Calculated properties

## ZrWB4 (space group Cmmm)
DFT-r2SCAN results
volume: 9.9 A^3/atom

## Ag1 Si1 Zr2 (space group P4/n)
DFT-r2SCAN results
volume: 19.4 A^3/atom

## Cr2 O7 P1 (space group P1)
r2SCAN+U results
volume: 13.6 A^3/atom

## ordered FeSn₀.₅Ge₀.₅ (space group P3̄m1)
DFT-r2SCAN results
volume: 19.1 A^3/atom

## Ag1 Cu1 Pt1 S2 (space group P2₁/m)
r2SCAN+rVV10 results
volume: 17.0 A^3/atom

## B1 P5 Si3 (space group C2/m)
r2SCAN+rVV10 results
volume: 17.2 A^3/atom

## Al2 Bi1 Sb1 (space group I4̄2d)
r2SCAN+rVV10 results
volume: 30.5 A^3/atom

## Ag1 Cr1 Ir2 (space group P4/mmm)
DFT-r2SCAN results
volume: 14.6 A^3/atom

## Mg1 N2 O2 Zr2 (space group F4̄3m)
DFT-r2SCAN results
volume: 13.2 A^3/atom

## B6 Co1 Mn22 (space group C2)
DFT-r2SCAN results
volume: 11.1 A^3/atom

## In2 O5 Ta1 (space group P1̄)
DFT-r2SCAN results
volume: 13.4 A^3/atom

## Nb1 Pd1 S3 (space group P3̄1m)
r2SCAN+rVV10 results
volume: 18.0 A^3/atom

## YNb3C3 (space group Pm-3m)
DFT-r2SCAN results
volume: 13.8 A^3/atom

## In2 Ir1 O5 (space group Cc)
DFT-r2SCAN results
volume: 12.2 A^3/atom

## GeW2O7 (space group P-1)
r2SCAN+U+rVV10 results
volume: 12.4 A^3/atom

## Cu1 Hg1 Pu1 (space group P6₃/mmc)
DFT-r2SCAN results
volume: 20.2 A^3/atom

## Be2 N2 O1 Si1 (space group Pmc2₁)
DFT-r2SCAN results
volume: 7.9 A^3/atom

## Ta2VN5 (space group Cmc21)
DFT-r2SCAN results
volume: 12.2 A^3/atom

## Ac1 S3 Sb1 (space group P2₁2₁2₁)
r2SCAN+rVV10 results
volume: 26.5 A^3/atom

## Fe1 La1 O5 Sn1 (space group C2/c)
r2SCAN+U+rVV10 results
volume: 13.6 A^3/atom

## NbAs (space group P-6m2)
r2SCAN+rVV10 results
volume: 17.4 A^3/atom
experimental value: NbAs (I41md): volume 17.39 Å³/atom (diffraction)

## Fe2 Ga1 Ge3 Y2 (space group Amm2)
DFT-r2SCAN results
volume: 18.1 A^3/atom

## Al1 O2 Ru34 (space group P3m1)
DFT-r2SCAN results
volume: 13.3 A^3/atom

## In2 Mg1 O5 Sr1 (space group Pbam)
DFT-r2SCAN results
volume: 12.7 A^3/atom

## Ag1 C1 Sc1 (space group P4/mmm)
DFT-r2SCAN results
volume: 14.7 A^3/atom

## Cs4 N1 Na1 Pb1 S3 (space group P1)
DFT-r2SCAN results
volume: 35.8 A^3/atom

## Mg1 Sn2 Y3 (space group P4̄m2)
DFT-r2SCAN results
volume: 27.6 A^3/atom

## Gd1 Ir1 O3 (space group Imma)
DFT-r2SCAN results
volume: 13.2 A^3/atom

## Ag1 Co1 Ge1 (space group Pnma)
DFT-r2SCAN results
volume: 14.4 A^3/atom

## Na₂WO₄ (sodium tungstate) (space group P6₃/mmc)
r2SCANh results
volume: 13.6 A^3/atom
experimental value: Na2WO4 (Fd-3m): volume 13.59 Å³/atom (298 K, diffraction)

## Co4 Fe1 Ir1 (space group P6̄m2)
DFT-r2SCAN results
volume: 11.8 A^3/atom

## Cu4 O3 Zn1 (space group R3̄m)
DFT-r2SCAN results
volume: 12.7 A^3/atom